Calculations on monoclinic bismuth(III) phosphate in C2 with PBEsol yield a volume of 13.2 Å³/atom. In the lab, BiPO4 (P21/m) shows a volume of 13.44 Å³/atom (diffraction).
Calculations on tetragonal LuPd₂Au in I4/mmm with r²SCAN yield a plasma energy in r2SCAN of 4.40 eV, a resistivity at 300 K of a square wire 8 nm wide in r2SCAN of 23.2 μΩ cm, a phonon-limited resistivity at 77 K by Ziman's formula in r2SCAN of 1.43 μΩ cm, a rise of the phonon-limited resistivity with temperature at 300 K in r2SCAN of 0.35 % per K, a Drude lifetime of the electrons at 300 K of 34.1 fs and a ratio of the highest to the lowest resistivity by direction in r2SCAN of 1.14.